DFT results

| formula | symmetry | case | theory | remark | result | experimental value |
|---|---|---|---|---|---|---|
| HfZrGe2O8 | I-4m2 | - | DFT-PBE | - | effective mass of electrons 0.49 m_e | - |
| As2Ga2InSb (11-20) | P3m1, No. 156 | 8.4-Å-thick slab | DFT (LDA) | - | mean NN distance 2.484 Å; vertical distance between the film's topmost and bottommost nuclei 7.040 Å; minimum atomic pair distance r_min 2.410 Å | - |
| BHfRu | P-62m, No. 189 | - | DFT-PBEsol | - | mean atomic volume 12.7 A^3/atom | - |
| delafossite copper gallium oxide (11-20) | - | 8.9-Å-thick slab | DFT (LDA) | - | calculated band gap Eg 0.77 eV | bulk CuGaO2 (R-3m): band gap 2.55 eV (powder, optical absorption) |
| Hf2Se8SnZr | - | isolated sheet | SevenNet-0 (machine-learned potential) | - | alloy formation energy referenced to the corresponding HfZrSe4 and HfSnSe4 sheets -2.387 meV/atom | - |
| 10H-lead(II) iodide | - | isolated sheet, 1 monolayer | HSE06@PBE | - | EA 3.59 eV | - |
| NbO6Sr2Ti | P4/mmm, No. 123 | neutral point defect Vac_O (next to 2 Ti), 30-site supercell | DFT (LDA) | - | average outward displacement of the defect's nearest neighbors 0.060 Å; maximum change in position of a host atom 0.175 Å | - |
| zinc blende cadmium sulphide | F-43m, No. 216 | - | PET-OMat-S+D3(BJ) (machine-learned potential) | - | mean atomic volume 25.2 A^3/atom | volume 24.81 Å³/atom (diffraction) |
| Mg5O6Zn (100) | C2/m, No. 12 | 19.0-Å-thick slab | rigid-ion Morse (force field) | - | surface energy per unit area 1.10 J/m^2 | - |
| hcp nickel (0001) | P6_3/mmc, No. 194 | 12.1-Å-thick slab | ADP (force field) | - | surface energy per unit area 1.92 J/m^2 | Ni (Fm-3m): mean surface energy 1.86 J/m² |
| δ′-NbN | P63/mmc | (10-10) surface, 5.1 Å film | DFT-PBE | - | WF 2.98 eV | NbN (phase not stated): work function 3.92 eV |
| CGe4Si5 (100) | Imm2, No. 44 | 5.6-Å-thick slab | DFT-PBE | doubtful: it includes the strain energy of another functional's geometry | surface energy per unit area 0.97 J/m^2 | - |
| Cd4MgS6Zn | Pm, No. 6 | - | DFT (LDA) | - | calculated band gap Eg 1.36 eV | - |
| Li3PS2Se2 | P-421m | neutral S vacancy, 32-atom cell, from the pure elements | DFT-r2SCAN | doubtful: it includes the strain energy of another functional's geometry | ΔEf 1.53 eV | - |
| ordered TaWGe0.5Si3.5 | Cm, No. 8 | - | DFT-r2SCAN | - | average DOS within approximately ±0.4 eV of the Fermi level 0.222 states/eV per atom | - |
| SnGe2SeTe2 | P3m1 | - | DFT-PBE | - | hole effective mass mh* harmonically averaged over directions 0.201 m_e; GH 21.42 GPa; Young's modulus E in the Hill approximation 52.41 GPa; C11 80.71 GPa; C12 19.40 GPa | - |
| ordered Cd0.5Zn0.5Te (11-20) | P3m1, No. 156 | 9.0-Å-thick slab | DFT-PBE | - | surface energy per unit area 0.16 J/m^2 | - |
| Ga2InO6Y | R3, No. 146 | - | DFT-PBEsol | - | lattice parameter a 5.348 Å; lattice parameter c 14.02 Å; ρ_calc 6.303 g/cc; mean NN distance 2.037 Å; mean separation ⟨d⟩ between gallium and its 6 closest neighbors 2.036 Å | - |
| FeSi-type AlPt (001) | - | 7.4-Å-thick slab | DFT (LDA) | - | calculated band gap Eg 0.00 eV | bulk AlPt (P213): band gap 0 eV (a metal, no gap) |
| Ga3S2Se | C2/m, No. 12 | isolated sheet, 1 monolayer | r2SCAN+rVV10 | - | EA 3.54 eV | - |
| Bi2GeTe4 | R-3m, No. 166 | isolated sheet, 1 monolayer | DFT-r2SCAN | - | calculated band gap Eg 1.19 eV | bulk Bi2GeTe4 (R-3m): band gap 0.18 eV |
| AsCo2Ga (001) | P2_1, No. 4 | 14.2-Å-thick slab | DFT-PBEsol | doubtful: it includes the strain energy of another functional's geometry | surface energy per unit area 1.45 J/m^2 | - |
| ordered In0.625Ga0.125Al0.25P | Amm2, No. 38 | - | HSE06@PBE | - | calculated band gap Eg 1.74 eV | - |
| Cu3Ni2 (10-11) | R-3m, No. 166 | 8.7-Å-thick slab | DFT-PBE | - | average DOS within approximately ±0.2 eV of the Fermi level 0.868 states/eV per atom; spin polarisation near the Fermi level -41.17 %; largest atomic spin magnetic moment 0.574 Bohr magnetons | - |
| ordered W0.5Mo0.5 (001) | Imma, No. 74 | 8.9-Å-thick slab | DFT (LDA) | - | average DOS within approximately ±0.2 eV of the Fermi level 0.888 states/eV per atom | - |
| Al6NbTi | Cmmm, No. 65 | - | DFT-PBEsol | - | mean separation ⟨d⟩ between titanium and its 12 closest neighbors 2.812 Å | - |
| spinel Cr2Se4Zn | - | - | DFT-PBE | - | ΔEf -0.59 eV per atom | - |
| Hf3ZrS7Se | P1 | - | PBE+D3(BJ) | - | lattice parameter a 3.630 Å; unit cell dimension b 6.287 Å; lattice parameter c 12.14 Å | - |
| MoS5SeW2 | Cm, No. 8 | isolated sheet, N = 2 layers | PET-OMat-S+D3(BJ) (machine-learned potential) | - | cleavage energy Ecl 0.54 J/m^2 | - |
| Ni6Se2Si | I4mm, No. 107 | - | DFT-PBEsol | - | lattice parameter a 3.534 Å; lattice parameter c 18.12 Å; ρ_calc 7.896 g/cc; mean NN distance 2.361 Å; minimum atomic pair distance r_min 2.264 Å | - |
| HfNI | R-3m | sheet, 3 layers | PBE+D3(BJ) | - | calculated Eg (direct) 2.122 eV | - |
| Hf2IMgN3 | P4/mmm, No. 123 | neutral point defect N_i, pure-element reservoirs, 28-atom supercell | DFT-PBEsol | - | ΔEf 1.53 eV | - |